Ga1 In1 N2 [P3m1, no. 156], under uniaxial strain of +0.75% in the [1-100] direction | PBEsol | mean atomic volume: 13 Å3/atom
Fe1 Na1 O2 [C2/m, no. 12], -1.5% equibiaxial strain in (001) | PET-OMat-S (machine-learned potential) | mean atomic volume: 11 Å3/atom; vs experimental value: unstrained Fe1 Na1 O2 (Pna21): volume = 13.60 Å³/atom (diffraction)
Ca1 O6 Sb1 Ta1 [F-43m, no. 216] | PBE | mean atomic volume: 14 Å3/atom
B1 ZrN, under 2 GPa pressure | CHGNet 0.3.0 (machine-learned potential) | mean atomic volume: 12 Å3/atom; vs experimental value: ZrN (Fm-3m) at ambient pressure: volume = 11.99 Å³/atom (diffraction)
Al1 In1 N2 [P-6m2, no. 187] | SevenNet-l3i5+D3(BJ) (machine-learned potential) | mean atomic volume: 13 Å3/atom
O4 Si1 Ti3 [Imm2, no. 44] | PBEsol | mean atomic volume: 10 Å3/atom
Ru1 Sn2 [I4/mcm, no. 140] | r2SCAN | mean atomic volume: 20 Å3/atom; vs experimental value: volume = 19.37 Å³/atom (diffraction)
In1 Sb1 Te3 [C2/m, no. 12] | PBE+D3(BJ) | mean atomic volume: 31 Å3/atom
As2 Au2 In1 P1 [P3m1, no. 156] | PET-OMat-S (machine-learned potential) | mean atomic volume: 25 Å3/atom
Pd [Fm-3m] | GFN1-xTB (tight binding) | mean atomic volume: 16 Å3/atom; vs experimental value: volume = 14.75 Å³/atom (diffraction)
Cd3 Cr2 O14 Si4 [C2, no. 5] | PBE+U | mean atomic volume: 12 Å3/atom
Ag1 Bi1 S2 [R-3m, no. 166], starting from the R-3m structure | PBEsol | mean atomic volume: 21 Å3/atom; vs experimental value: Ag1 Bi1 S2 (P-3m1): volume = 22.79 Å³/atom (diffraction)
ZnCdPbO3 [P4mm], at 6 GPa | rev-vdW-DF2 | mean atomic volume: 14 Å3/atom
N2 Rb1 [I4/mmm, no. 139], +0.75% equibiaxial strain in (100) | LDA | mean atomic volume: 19 Å3/atom
Al1 N3 Sc1 Y1 [P3m1, no. 156], under uniaxial strain of -2.4% in the [1-100] direction | PET-OMAD-S (machine-learned potential) | mean atomic volume: 11 Å3/atom
tetrataenite (FeNi) | SevenNet-l3i5 (machine-learned potential) | mean atomic volume: 11 Å3/atom; vs experimental value: volume = 11.49 Å³/atom (diffraction)
Ge1 O6 Si2 [C222, no. 21], under 3 GPa pressure | PBEsol | mean atomic volume: 14 Å3/atom
Cd4 Hg2 S1 Se5 [P3m1, no. 156], under uniaxial strain of +0.5% in the [0001] direction | LDA | mean atomic volume: 27 Å3/atom
CdSnSi2O7 [C2] | r2SCAN | mean atomic volume: 12 Å3/atom
In1 N5 Sc4 [R-3m, no. 166] | PBEsol | mean atomic volume: 11 Å3/atom
C1 Ge1 Si1 Sn1 [P3m1, no. 156], under uniaxial strain of -1.6% in the [11-20] direction | LDA | mean atomic volume: 17 Å3/atom
matlockite PbFCl, under 6 GPa pressure | PET-OMat-S (machine-learned potential) | mean atomic volume: 19 Å3/atom; vs experimental value: PbFCl (P4/nmm) at ambient pressure: volume = 20.31 Å³/atom (diffraction)
Ga1 In1 O4 Zn1 [R3m, no. 160] | PET-OMat-S (machine-learned potential) | mean atomic volume: 12 Å3/atom
O6 Pb2 Ti1 Zr1 [P4mm, no. 99] | PBEsol | mean atomic volume: 13 Å3/atom
Pb1 Se2 Ta1 [P-6m2, no. 187], under uniaxial strain of -1% in the [11-20] direction | PET-MAD-S 1.6 (machine-learned potential) | mean atomic volume: 25 Å3/atom; vs experimental value: unstrained Pb1 Se2 Ta1 (P-6m2): volume = 23.96 Å³/atom (diffraction)
C5 Mo2 Si2 Ti1 [R3m, no. 160] | vdW-DF2 | mean atomic volume: 13 Å3/atom
willemite-II Si3N4 [I-43d, no. 220], under 4 GPa pressure | GFN1-xTB (tight binding) | mean atomic volume: 10 Å3/atom; vs experimental value: Si3N4 (P63/m) at ambient pressure: volume = 10.39 Å³/atom (200 K, diffraction)
PdIr [R-3m], -2.4% biaxial strain in the (0001) plane | PBEsol | mean atomic volume: 14 Å3/atom
RbKCa2F6 [Fm-3m], +1% uniaxial strain along [001] | PBE | mean atomic volume: 18 Å3/atom
Ag1 Ru1 Ti1 W1 [P4mm, no. 99] | PET-OMat-S (machine-learned potential) | mean atomic volume: 16 Å3/atom
Ba1 O6 Sr1 Ta2 [P4/mmm, no. 123], under uniaxial strain of -0.8% in the [100] direction | PBE | mean atomic volume: 14 Å3/atom
Al1 I1 Li1 P1 [R3m, no. 160] | PET-OMAD-S (machine-learned potential) | mean atomic volume: 25 Å3/atom